Simulation summary

When Se (P3121) (-2% uniaxial strain along [11-20]) is calculated with r2SCAN+D3(BJ) (remark: doubtful: it relaxed to a cell whose proportions differ from the given one's by over 8%), the electron effective mass is 0.20 m0.
When InSc3O6 (Cm) is calculated with DFT (PBE), the average volume per atom is 13 Å³/atom.
We ran DFT (PBEsol) on niobium phosphide (NbP) (I41md) (biaxial ε_∥ = +1.5%, (100) plane) and found that its strain energy is 6.409 meV/atom and its average in-plane normal stress (+ tensile, − compressive) is 4.434 GPa.
We ran PBE+U on Co3InGaO6 (Cm) and found that its lattice parameter a is 5.803 angstrom, its lattice parameter b is 3.351 angstrom, its c-axis lattice parameter is 13.93 angstrom and its β angle of the conventional unit cell is 98.00 degrees.
In experiments on HfO2 (P21/c), the static permittivity is 18 (monoclinic, 298 K, approximate). We ran DFT (PBE) on m-hafnium oxide and found that its static dielectric constant is 19.
We ran PBE+D3(BJ) on ReMoS3Se (P3m1) and found that its ρ is 7.249 g cm⁻³, its average nearest-neighbor distance ⟨d_NN⟩ is 2.417 angstrom, its lattice parameter a is 3.133 angstrom, its c-axis lattice parameter is 12.32 angstrom and its ⟨d⟩ from the Re site to its 6 NNs is 2.473 angstrom.
We ran DFT (PBEsol) on TiSiC2 (R3m) and found that its arithmetic mean of the Voigt and Reuss shear moduli is 63.98 GPa, its Young's modulus (Voigt–Reuss–Hill average) is 172.5 GPa, its C11 is 349.2 GPa, its C12 is 113.5 GPa and its C13 is 102.2 GPa.
We ran PET-OMat-S (machine-learned potential) on AuCdSi8 (Cmmm) (remark: doubtful: it relaxed to a cell whose proportions differ from the given one's by over 8%) and found that its formation enthalpy is 0.2 eV atom⁻¹.
When GeSiCSn (Pmm2) (at 4.5 GPa) is calculated with DFT (PBEsol), the DOS near E_F (about ±0.2 eV) is 0.247 states/eV per atom and the mean carrier speed at the Fermi energy is 8.702 10⁵ m/s.
When ordered Ge0.5Sn0.5O2 (I41md) is calculated with rigid-ion Morse (force field), the average volume per atom is 11 Å³/atom.
We ran DFT (PBEsol) on Pb6SeS2Te3 (P31m) (on the lattice of Hg6SeS2Te3) (remark: without LO-TO splitting) and found that its highest-frequency Γ mode without LO–TO splitting is 207 cm^-1.
When lithium disilicate (Li2Si2O5) (Ccc2) ((001) biaxial strain, ε_∥ = +3%, ε_⊥ = 0) is calculated with GLLB-SC, the electron effective mass is 0.60 m0.
When In0.5Al0.5P (alloy, F-43m) is measured, the smallest direct gap is 2.61 eV (film, 6e+17 carriers per cm³, p-type cladding layer in laser structure, photoreflectance). When ordered In0.5Al0.5P (P-4m2) (uniaxial strain ∥ [001]: +1%) is calculated with GW (G0W0@PBEsol), the calculated energy gap is 2.1 eV.
When Bi2Sb2Se3Te3 (Cm) is calculated with DFT (r2SCAN), the calculated energy gap is 0.2 eV.
We ran DFT (r2SCAN) on HfWO4 (Pc) (remark: doubtful: the average over energy may be far from the value at the Fermi level itself, and can even change the other way) and found that its DOS near E_F (about ±0.4 eV) is 0.331 states/eV per atom.
We ran DFT (PBEsol) on In2Ga2P2SbAs (P1) and found that its E_rel (reference: Pm ordering, 62% unlike pairs) is 10.66 meV/atom.
We ran DFT (LDA) on NbTi3Si4 (Pmmm) and found that its formation enthalpy is -0.6 eV atom⁻¹.
We ran PET-OMat-S (machine-learned potential) on LiLaCdAs2 (Pmmm) (constrained to the LiLaCdP2 lattice) and found that its softest optical mode frequency at q = 0 (negative if unstable) is 39.32 cm^-1.
We ran PET-OMat-S (machine-learned potential) on rhombohedral La2MnCoO6 and found that its incompressibility is 152 GPa.
When strontium hexaboride (SrB6) (Pm-3m) (constrained to the LaB6 lattice) is calculated with DFT (r2SCAN) (remark: doubtful: differences from other cells or methods may come from unequal k-meshes, smearings or other settings; without LO-TO splitting), the highest-frequency Γ mode without LO–TO splitting is 1261 cm^-1.
When SnPtS4 (P3m1) (-2.4% uniaxial strain along [11-20], other dimensions held) is calculated with PBE+D3(BJ) (remark: doubtful: the k-points may have missed a band edge, or a crossing of bands), the calculated min. direct gap is 1.483 eV.
We ran TPSS on Hf2CN (C2/m) (remark: doubtful: it includes the strain energy of another functional's geometry) and found that its formation enthalpy is -1.6 eV atom⁻¹.
As measured, unstrained Ba2In2O5 (Ima2) has a volume of 16.97 Å³/atom (diffraction). We ran MACE-MPA-0+D3(BJ) (machine-learned potential) on Ba2In2O5 (Ima2) (+1% uniaxial strain along [001]) and found that its average volume per atom is 17 Å³/atom.
When Ba3HfTi2O9 (P4mm) ((001) biaxial strain, ε_∥ = -3.6%, ε_⊥ = 0) is calculated with SevenNet-l3i5+D3(BJ) (machine-learned potential) (remark: doubtful), the strain energy is 48.86 meV/atom and the average in-plane normal stress (+ tensile, − compressive) is -17.57 GPa.
When CoNiCu (P3m1) is calculated with DFT (PBE), the DOS near E_F (about ±0.2 eV) is 1.001 states/eV per atom, the mean carrier speed at the Fermi energy is 3.171 10⁵ m/s, the DOS spin polarization near E_F is -65.30 % and the largest local magnetic moment (spin contribution) is 1.589 Bohr magnetons.
When BaCaOS (Cmcm) is calculated with DFT (PBEsol), the electron effective mass is 0.66 m0.
We ran DFT (PBEsol) on AlBiFe2O6 (R3) and found that its net magnetization is 0.6 μB per atom.
We ran DFT (LDA) on InSb3SeTe5 (Cm) and found that its formation enthalpy is -0.1 eV atom⁻¹.
We ran DFT (PBEsol) on LaAgTi2O6 (P4/mmm) (biaxial ε_∥ = +2.4%, (001) plane) and found that its calculated min. direct gap is 2.057 eV.
When TaNb2Ni9 (P63mc) is calculated with DFT (PBE), the largest local magnetic moment (spin contribution) is 0.000 Bohr magnetons.
We ran DFT (PBE) on NaLiBa2Bi2 (P-62m) and found that its calculated min. direct gap is 0.377 eV.
We ran PET-OMAD-S+D3(BJ) (machine-learned potential) on ordered W0.75Mo0.25S2 (Imm2) (biaxial ε_∥ = +0.75%, (010) plane) and found that its strain energy is 1.820 meV/atom and its average in-plane normal stress (+ tensile, − compressive) is 2.320 GPa.